Computed values

KNaMn2F7 (Imma) by PBE+U -> formation energy -2.95 eV per atom
L12 Pt$_3$Ag, +1.5% biaxial strain in the (110) plane by EAM (force field) -> volume 15.3 Å³ per atom [experiment: unstrained Pt3Ag (Pm-3m): volume 14.83 Å³/atom (diffraction)]
B20 CoSi by revPBE -> formation energy -0.54 eV per atom [experiment: formation enthalpy -100 kJ/mol (298 K)]
tetragonal Ca$_2$TiGeO$_6$ (P4/mmm, tetragonal) by PBEsol -> volume 10.9 Å³ per atom